Calculated properties

At the GGA-PBEsol level, Mg3TaNb2N6 [C2/m] shows an average volume per atom of 10 Å³/atom.
In experiments on unstrained C (Fd-3m), the volume is 5.67 Å³/atom (303 K, diffraction). According to MS0, diamond (C) (-1.2% isotropic strain within the (110) plane) has an average volume per atom of 5 Å³/atom.